When Li₂GeO₃ [Cmc2₁, orthorhombic] is calculated with HSEsol, the energy of formation is -2.09 eV/atom. Experiment gives Co2Sr2O5 (Ima2) a volume of 13.36 Å³/atom (diffraction). We ran GGA-PBEsol on brownmillerite-type Co₂Sr₂O₅ [Ima2, orthorhombic] and found that its volume is 12.6 Å³/atom.